| crystal | symmetry | method | result | measured |
|---|---|---|---|---|
| spinel CdIn2O4 | Fd-3m | B3LYP | a 9.284 Å | a = 9.167 Å (spinel) |
| CsGdHgSe₃ | Cmcm | RPBE | a 4.423 Å; length of lattice vector b 16.927 Å; c-axis lattice parameter 11.438 Å | a = 4.276, b = 15.877, c = 11.114 Å (153 K, diffraction, on the paper's own axes) |